DFT results

[DFT-r2SCAN] AlB2-type TaB2 (P6/mmm): bulk modulus = 316 GPa [experiment: bulk modulus 336.3 GPa (AlB2-type hexagonal, powder, equation of state from high-pressure X-ray diffraction)]
[DFT (LDA)] ZnMgO2 (No. 166), -1% uniaxial deformation along [0001]: energy relative to the unstrained cell = 0.868 meV/atom, uniaxial stress, positive in tension = -2.971 GPa
[DFT-r2SCAN] BST50 (No. 123), +2.4% axial strain along [100] at fixed cross-section: energy relative to the unstrained cell = 7.401 meV/atom, uniaxial stress, positive in tension = 7.813 GPa
[DFT-PBEsol] Mn5O8 (No. 12), -1% (001) biaxial strain (remark: doubtful: this method may have relaxed the cell to another structure than the given one): largest spin moment on one atom = 3.876 μB, energy relative to the unstrained cell = 1.711 meV/atom, mean in-plane stress, positive in tension = -2.424 GPa [experiment: Mn5O8 (C2/m): ordered moment 3.8 μB (for Mn, give or take 0.2, the largest of three sites, at 9 K, by neutron diffraction, on a powder)]